Simulation summary

MoSeTe (P-6m2) was studied in PBE+D3(BJ) (remark: without LO-TO splitting), where its maximum zone-center phonon frequency (no LO-TO splitting) equals 337 cm^-1.
antiperovskite La3InN was studied in MACE-MPA-0 (machine-learned potential), where its lowest optical phonon frequency at Γ (imaginary shown as negative) equals 43.40 cm^-1.
cobalt monoselenide (P6_3/mmc) was studied in GGA-PBEsol, where its unit-cell edge length a equals 3.555 Å, its c-axis lattice parameter equals 5.114 Å, its ρ_calc equals 8.181 g/cm³, its ⟨dNN⟩ equals 2.418 Å, its minimum first-shell distance around Co equals 2.418 Å and its longest center-to-vertex distance in the Co coordination polyhedron equals 2.557 Å. Experiment gives it a = 3.629, c = 5.301 Å (NiAs type) and a density of 7.65 g/cm³ (NiAs type).
tetragonal rutile tin(IV) oxide (biaxially strained by +1% in the (001) plane) was studied in GGA-PBEsol, where its elastic strain energy equals 1.959 meV/atom and its average in-plane stress (σxx + σyy)/2 (tensile > 0) equals 2.764 GPa.
Within PET-OMAD-S (machine-learned potential), Ga6AsSb5 (Cm) is found to have a lowest optical phonon frequency at Γ (imaginary shown as negative) of 40.40 cm^-1.
Within PET-OMat-S (machine-learned potential), caesium tin iodide (P4/mbm) is found to have a ΔEf of -1.08 eV/atom.
A two-dimensional crystal of germanium(II) selenide (+2.4% uniaxial strain along the shortest lattice vector) was studied in DFT-LDA, where its lowest optical phonon frequency at Γ (imaginary shown as negative) equals 31.90 cm^-1.
lithium tetrachlorogallate (C2/m) was studied in PBE+D3(BJ), where its atomic volume equals 21.0 Å3/atom.
Within GGA-PBE, Cu2NCl (P4_2) is found to have a ρ_calc of 4.345 g/cm³, a ⟨dNN⟩ of 1.907 Å, a unit-cell edge length a of 7.112 Å, a c-axis lattice parameter of 5.336 Å and a d_avg (Cu site to first-shell neighbours) of 1.822 Å.
Within r²SCAN, 2H-LiNbS2 (uniaxial strain ∥ [11-20]: -1.2%) is found to have a theoretical band gap of 0.85 eV.
Within CHGNet 0.3.0 (machine-learned potential), rhombohedral bismuth iron oxide (biaxially strained by +1.5% in the (0001) plane) is found to have an atomic volume of 13.1 Å3/atom. In the lab, unstrained BiFeO3 (R3c) shows a volume of 12.46 Å³/atom (298 K, diffraction).
PdCo2Si3 (P4mm) was studied in SevenNet-l3i5 (machine-learned potential) (remark: doubtful: it relaxed to a cell whose proportions differ from the given one's by over 8%), where its isotropic shear modulus μ (Hill approximation) equals 56.47 GPa, its E_VRH equals 153.6 GPa, its C11 equals 202.9 GPa, its C12 equals 171.6 GPa, its C13 equals 154.8 GPa and its C33 equals 289.9 GPa.
A two-dimensional crystal of MgSn3O4 was studied in GGA-PBE (remark: doubtful), where its electron affinity (EA) equals 2.66 eV.
NbPt2Si3 (Pmc2_1) was studied in GGA-PBE, where its average DOS within approximately ±0.4 eV of the Fermi level equals 0.300 states/eV per atom.
Within GGA-PBE, Ba2HgO3 (C2/c) is found to have a lowest optical phonon frequency at Γ (imaginary shown as negative) of 30.12 cm^-1.
Within PBE+D3, SrCuSb (F-43m) (remark: doubtful) is found to have a bulk modulus B of 56 GPa.
MgGeN2 (R-3m) (+1% biaxial strain in the (0001) plane) was studied in MACE-MPA-0+D3(BJ) (machine-learned potential) (remark: without LO-TO splitting), where its maximum zone-center phonon frequency (no LO-TO splitting) equals 626 cm^-1.
fluorite zirconium(IV) oxide (under 16 GPa) was studied in GGA-PBEsol, where its lowest optical phonon frequency at Γ (imaginary shown as negative) equals 306.2 cm^-1.
Rb2Sn2H5Br (P4/mmm) (under 3 GPa) was studied in PET-OMAD-S (machine-learned potential), where its atomic volume equals 18.6 Å3/atom.
GeSi2 (I-4m2) was studied in GFN1-xTB (tight binding), where its atomic volume equals 22.7 Å3/atom.
Within GGA-PBEsol, LaSO (Cmce) (uniaxial strain ∥ [100]: -1.5%) (remark: without LO-TO splitting) is found to have a maximum zone-center phonon frequency (no LO-TO splitting) of 501 cm^-1. Measurements on unstrained LaSO (Cmce) find a highest zone-centre phonon of 498 cm⁻¹ (powder, Raman).
niobium(IV) oxide (C2/m) (biaxially strained by +2.25% in the (001) plane, cell otherwise fixed) was studied in WC, where its elastic strain energy equals 19.02 meV/atom and its average in-plane stress (σxx + σyy)/2 (tensile > 0) equals 9.601 GPa.
Within SevenNet-0 (machine-learned potential), PbSrHf2O6 (P4/mmm) (remark: without LO-TO splitting) is found to have a maximum zone-center phonon frequency (no LO-TO splitting) of 760 cm^-1.
Within HSE06@PBE, MgZnO2 (R-3m) is found to have a theoretical band gap of 4.46 eV. In the lab, MgZnO2 (alloy, P63mc) shows a band gap of 4.5 eV (film).